Task: estimate the r²SCAN result for KAuCl4 in P21/c.
Answer: formation energy -1.11 eV atom⁻¹
When KAuCl4 (P21/c) is measured, the formation enthalpy is -609 kJ/mol (isoperibol solution calorimetry).